Computed values

Calculations on W$_{2}$Ru$_{2}$CN (Pm, No. 6) with HISS yield a density of states N(E) averaged over approximately E$_{F}$ ± 0.2 eV of 0.271 states/eV per atom.
Calculations on ZnSnBi$_{2}$ (I$\bar{4}$2d, No. 122) with DFT-PBEsol yield a density of states N(E) averaged over approximately E$_{F}$ ± 0.2 eV of 0.105 states/eV per atom.
With r²SCAN+rVV10, we obtain for Hf$_{4}$ZnO$_{2}$S (P$\bar{6}$m2, No. 187) a density of states N(E) averaged over approximately E$_{F}$ ± 0.2 eV of 0.608 states/eV per atom.
With DFT-HSE06, we obtain for HfTiMoCu (P4mm, No. 99) a density of states N(E) averaged over approximately E$_{F}$ ± 0.2 eV of 0.655 states/eV per atom and a mean magnitude of the group velocity on the Fermi surface of 4.543 10⁵ m/s.
With DFT-HSE06, we obtain for RuIn$_{2}$ (P4/mmm, No. 123) a density of states N(E) averaged over approximately E$_{F}$ ± 0.2 eV of 0.332 states/eV per atom and a mean magnitude of the group velocity on the Fermi surface of 9.605 10⁵ m/s.
Experimentally, Ni3Co (alloy, Fm-3m) has an ordered moment of 1.9 μB (for Co, neutron diffuse scattering). Calculations on L12 Ni$_{3}$Co (Pm$\bar{3}$m, No. 221) with r²SCAN+SOC (remark: doubtful: the cells may be in different spin or electronic states, so their differences needn't come from the stated change) yield a density of states N(E) averaged over approximately E$_{F}$ ± 0.2 eV of 1.438 states/eV per atom, a maximum site-projected spin moment of 1.985 μB and a magnitude of the largest atomic orbital magnetic moment of 0.110 μB.
Calculations on Gd$_{3}$ScO (Pm$\bar{3}$m, No. 221) (1.5 GPa) with HISS (remark: not the ground state) yield a density of states N(E) averaged over approximately E$_{F}$ ± 0.2 eV of 0.381 states/eV per atom, an electron spin polarization in an energy window around E$_{F}$ of 33.60 % and a maximum site-projected spin moment of 7.258 μB.
With MGGAC, we obtain for Nb$_{2}$W$_{2}$C$_{3}$ (R3m, No. 160) a density of states N(E) averaged over approximately E$_{F}$ ± 0.2 eV of 0.422 states/eV per atom.
Calculations on Ti$_{3}$Pt$_{2}$Si (P4/mmm, No. 123) (using the Ti$_{3}$Pt$_{2}$Ga cell parameters) with TM yield a density of states N(E) averaged over approximately E$_{F}$ ± 0.2 eV of 0.898 states/eV per atom.
Calculations on Li2CrO2 (P-3m1) with PBEsol+U (remark: not the ground state) yield a density of states N(E) averaged over approximately E$_{F}$ ± 0.2 eV of 0.091 states/eV per atom, an electron spin polarization in an energy window around E$_{F}$ of 2.12 % and a maximum site-projected spin moment of 2.942 μB.
With MS-PBEl, we obtain for TaWSi2C4 (P3m1) a density of states N(E) averaged over approximately E$_{F}$ ± 0.2 eV of 0.295 states/eV per atom.
Calculations on AuF (gold(I) fluoride) (I4/mmm, No. 139) with rVV10 yield a density of states N(E) averaged over approximately E$_{F}$ ± 0.2 eV of 1.100 states/eV per atom and a mean magnitude of the group velocity on the Fermi surface of 1.744 10⁵ m/s.
With DFT-PBEsol, we obtain for Zr$_{2}$CTe (P6$_{3}$/mmc, No. 194) (using the Zr$_{2}$BTe cell parameters) a density of states N(E) averaged over approximately E$_{F}$ ± 0.2 eV of 0.266 states/eV per atom.
Calculations on Pt$_{4}$ZnGe$_{2}$ (P4/mmm, No. 123) with DFT-PBEsol yield a density of states N(E) averaged over approximately E$_{F}$ ± 0.2 eV of 0.307 states/eV per atom.
Calculations on Cu$_{2}$Sb (dicopper antimonide) (P6$_{3}$/mmc, No. 194) with DFT-HSE06 yield a density of states N(E) averaged over approximately E$_{F}$ ± 0.2 eV of 0.288 states/eV per atom.
Calculations on Zr2AuGa (P4/mmm) with HISS yield a density of states N(E) averaged over approximately E$_{F}$ ± 0.2 eV of 0.638 states/eV per atom and a mean magnitude of the group velocity on the Fermi surface of 4.591 10⁵ m/s.
Calculations on Ca$_{2}$ZnIn$_{3}$ (Cm, No. 8) with DFT-PBEsol yield a density of states N(E) averaged over approximately E$_{F}$ ± 0.2 eV of 0.376 states/eV per atom, a polycrystalline shear modulus in the Voigt-Reuss-Hill approximation of 27.57 GPa, a polycrystalline Young's modulus (Hill) of 69.08 GPa, a ħω_p (directional average) of 3.810 eV, a direction-averaged ρλ of 20.56 10⁻¹⁶ Ω m² and a polycrystalline Poisson's ratio ν (Hill average) of 0.253.
Calculations on L12 VIr$_{3}$ (6 GPa) with MS2 yield a density of states N(E) averaged over approximately E$_{F}$ ± 0.2 eV of 0.462 states/eV per atom and a mean magnitude of the group velocity on the Fermi surface of 5.346 10⁵ m/s.
With DFT-r2SCAN, we obtain for Si (silicon) (Cmcm, No. 63) a density of states N(E) averaged over approximately E$_{F}$ ± 0.2 eV of 0.360 states/eV per atom and a mean magnitude of the group velocity on the Fermi surface of 15.29 10⁵ m/s.
Calculations on TaNi$_{5}$ (Cmmm, No. 65) (using the VNi$_{5}$ cell parameters) with PBEsol+SOC yield a density of states N(E) averaged over approximately E$_{F}$ ± 0.2 eV of 0.731 states/eV per atom.
With DFT-PBEsol, we obtain for HfV$_{3}$Ga$_{2}$C$_{2}$ (P3m1, No. 156) (using the HfV$_{3}$Al$_{2}$C$_{2}$ cell parameters) a density of states N(E) averaged over approximately E$_{F}$ ± 0.2 eV of 0.488 states/eV per atom.
Calculations on TaMoS3Se (P3m1) with r²SCAN+D3(BJ) yield a density of states N(E) averaged over approximately E$_{F}$ ± 0.2 eV of 0.404 states/eV per atom.
With DFT-HSE06, we obtain for HfCu$_{2}$Si$_{2}$ (I4/mmm, No. 139) a density of states N(E) averaged over approximately E$_{F}$ ± 0.2 eV of 0.181 states/eV per atom.
Calculations on Ta3NbW2Ag2 (Pmm2) (on the lattice of Ta3NbW2Ru2) with DFT-HSE06 yield a density of states N(E) averaged over approximately E$_{F}$ ± 0.2 eV of 0.684 states/eV per atom.
Calculations on 3R-tantalum disulfide (R3m, No. 160) (under biaxial strain of +2% in the (0001) plane) with optB88-vdW yield a density of states N(E) averaged over approximately E$_{F}$ ± 0.2 eV of 0.878 states/eV per atom, a mean magnitude of the group velocity on the Fermi surface of 2.289 10⁵ m/s, an energy difference ΔE with respect to the unstrained lattice of 11.82 meV/atom and an average in-plane stress (tensile positive) of 4.800 GPa.
With DFT-PBEsol, we obtain for Mg2ScPd3 (P4/mmm) (+3% uniaxial strain along [110], other dimensions held) a density of states N(E) averaged over approximately E$_{F}$ ± 0.2 eV of 0.471 states/eV per atom, an energy difference ΔE with respect to the unstrained lattice of 7.958 meV/atom and a uniaxial stress (+ tensile, − compressive) of 4.994 GPa.
Calculations on CaScCu$_{2}$Al$_{2}$ (P$\bar{3}$m1, No. 164) with DFT-HSE06 yield a density of states N(E) averaged over approximately E$_{F}$ ± 0.2 eV of 0.376 states/eV per atom, a polycrystalline shear modulus in the Voigt-Reuss-Hill approximation of 42.04 GPa, a polycrystalline Young's modulus (Hill) of 102.7 GPa, an elastic stiffness coefficient c$_{11}$ of 157.9 GPa, an elastic stiffness coefficient c$_{12}$ of 47.56 GPa and an elastic stiffness coefficient c$_{13}$ of 19.39 GPa.
Calculations on SrCaAg2 (P4/mmm) with TPSS yield a density of states N(E) averaged over approximately E$_{F}$ ± 0.2 eV of 0.763 states/eV per atom.
With r²SCAN+SOC, we obtain for Rh2Sn3Pb (Fmm2) (at 6 GPa) a density of states N(E) averaged over approximately E$_{F}$ ± 0.2 eV of 0.368 states/eV per atom.
With DFT-r2SCAN, we obtain for Ni$_{2}$B (dinickel boride) (I4/mcm, No. 140) (under biaxial strain of +1% in the (001) plane) a density of states N(E) averaged over approximately E$_{F}$ ± 0.2 eV of 0.608 states/eV per atom, an energy difference ΔE with respect to the unstrained lattice of 2.687 meV/atom and an average in-plane stress (tensile positive) of 4.841 GPa.
With optB88-vdW, we obtain for CaLaAg$_{2}$As$_{2}$ (P$\bar{3}$m1, No. 164) a density of states N(E) averaged over approximately E$_{F}$ ± 0.2 eV of 0.407 states/eV per atom.
Calculations on AuGa (P-6m2) with N12 yield a density of states N(E) averaged over approximately E$_{F}$ ± 0.2 eV of 0.288 states/eV per atom and a mean magnitude of the group velocity on the Fermi surface of 11.34 10⁵ m/s.